Simulation summary

Compound  Symmetry  System  Theory  Remark  Result  observed
ordered Ba$_{0.75}$Ca$_{0.25}$BiS$_2$F  -  2D form  HSE06@PBE  doubtful  EA 4.3 eV  -
TiMoS2Se2  P-6m2  Cl substituting for S, 1 in 8  PBE+D3(BJ)  -  lattice parameter a 3.290 Å; c 12.21 Å; mean dopant-site bond length (CN = 3) 2.528 Å; per-atom volume change ΔV/V$_0$ 1.122 %  -
MoSiC$_2$  R3m, no. 160  (11$\bar{2}$0) slab, 4.7 Å thin film  PBE  -  mean NN distance 1.880 Å; separation of the film's two opposite outermost atomic planes 3.309 Å; shortest interatomic distance d$_{min}$ 1.822 Å  -
Si3CGe2  P3m1  neutral Ge vacancy (site 2 of 2), 24-atom cell  r2SCAN  -  average DOS within approximately ±0.4 eV of the Fermi level 0.225 states/eV per atom  -
antifluorite lithium oxide  -  -  PBE  -  ΔH$_f$ -1.9 eV/atom  formation enthalpy -142.9 kcal/mol (298 K, reaction calorimetry with water)
SnGeSeTe  R3m  (11-20) surface, 6.3 Å film  PBEsol  -  mean NN distance 2.639 Å; separation of the film's two opposite outermost atomic planes 4.205 Å; shortest interatomic distance d$_{min}$ 2.556 Å  -
ordered Hf$_{1.5}$Zr$_{1.5}$CN$_2$  Pm, no. 6  -  optB88-vdW  doubtful: it includes the strain energy of another functional's geometry  ΔH$_f$ -1.8 eV/atom  -
Li2TaNbO6  R-3  (11-20) surface, 7.7 Å film  PBEsol  -  EA 4.2 eV  -
CdIn2Se3S  P1  -  PBEsol  -  direction-averaged hole mass m$_h$ (harmonic mean) 0.256 m_e; enthalpy of mixing ΔH$_{mix}$ from the I$\bar{4}$ end members CdIn$_2$Se$_4$ and CdIn$_2$S$_4$ 1.612 meV atom⁻¹  -
ordered InTe$_{0.25}$Se$_{0.25}$S$_{0.5}$  Pm, no. 6  2D form, number of layers: 1  rev-vdW-DF2  -  ΔH$_f$ -0.4 eV/atom  -
rock-salt HfN  Fm-3m  -  r2SCAN+rVV10  -  average DOS within approximately ±0.4 eV of the Fermi level 0.295 states/eV per atom  -
Ga$_2$C$_3$N$_6$  R$\bar{3}$c, no. 167  -  HSE06@PBE  -  calculated E$_g$ 3.0 eV  -
Ba$_2$Ca$_5$  C2/m, no. 12  (100) slab, 19.7 Å thin film  PBEsol  -  average DOS within approximately ±0.2 eV of the Fermi level 1.488 states/eV per atom  -
GaSe  C2/m  -  PET-MAD-S 1.6+D3(BJ) (machine-learned potential)  -  atomic volume 25 Å³ per atom  GaSe (P63/mmc): volume 24.24 Å³/atom (diffraction)
Pb4CdSTe4  Cm  -  HSE06@PBE  -  calculated widest gap in the density of states around E$_F$ 0.881 eV; calculated electronic gap between occupied and empty levels 0.881 eV  -
KNa$_2$AsO$_4$  I$\bar{4}$2m, no. 121  (100) slab, 14.3 Å thin film  PBEsol  -  EA 3.0 eV  -
lanthanum copper oxysulfide (LaCuOS)  P4/nmm, no. 129  -  B3LYP  -  calculated widest gap in the density of states around E$_F$ 3.355 eV; calculated electronic gap between occupied and empty levels 3.355 eV  band gap 3.1 eV (ZrCuSiAs type, direct)
LaVGe$_3$  P6$_3$/mmc, no. 194  -  r2SCAN  -  lattice parameter a 6.264 Å; c 5.673 Å  a = 6.259, c = 5.699 Å (polycrystal, powder X-ray diffraction)
W  Im-3m  Mo substituting for W, 1 in 32  WC  -  average DOS within approximately ±0.4 eV of the Fermi level 0.481 states/eV per atom  -
Sr$_2$LaIn  Fm$\bar{3}$m, no. 225  -  RPBE  -  ΔH$_f$ 0.0 eV/atom  -
ordered Rb$_{0.5}$K$_{0.5}$Sn$_4$P$_3$O$_{12}$  R3, no. 146  -  PBE  -  atomic volume 19 Å³ per atom  -
manganese telluride (MnTe)  Cmcm, no. 63  S incorporated on the Te sublattice, 1/16 substitution  PET-OMat-S (machine-learned potential)  doubtful  substitutional energy -0.4 eV  -
CaZnF$_4$  Cmmm, no. 65  (010) slab, 3.5 Å thin film  PBEsol  -  ionization potential 6.6 eV  -
ScCd3  P63/mmc  neutral Cd interstitial, 24-atom cell, Cd-rich  PBEsol  -  formation enthalpy 2.3 eV  -
alpha-gallium nitride  -  (10$\bar{1}$0) slab, 8.3 Å thin film  RPBE  -  EA 3.8 eV  electron affinity 4.06 eV ((10-10) face, scanning tunnelling spectroscopy in vacuum)
MoSSe  P-6m2  neutral Se vacancy, 24-atom cell  r2SCAN+rVV10  -  mean outward relaxation of the nearest neighbours around the defect -0.050 Å; maximum host-atom displacement 0.061 Å  -
PbSi$_5$Ge$_4$C$_2$  Cm, no. 8  -  PBEsol  -  ΔH$_f$ 0.3 eV/atom  -
hexagonal cadmium sulfide  -  (11$\bar{2}$0) slab, 10.5 Å thin film  PBE  -  EA 4.4 eV  CdS (P63mc): electron affinity 4.5 eV (n-type)
NbSi2C3  P3m1  -  LDA  -  average DOS within approximately ±0.2 eV of the Fermi level 0.501 states/eV per atom  -
6H-zinc sulfide  P6$_3$mc, no. 186  -  WC  -  calculated E$_g$ 2.0 eV  band gap 3.84 eV (6H)
ordered Al$_{0.5}$In$_{0.5}$P$_{0.5}$As$_{0.5}$  Pm, no. 6  -  RPBE  -  CBM effective mass 0.14 m_e  -
Ti$_6$AgAu  Fm$\bar{3}$m, no. 225  neutral vacant Ag site, 32-atom supercell, elemental reference states  PET-OMat-S (machine-learned potential)  -  formation enthalpy 2.1 eV  -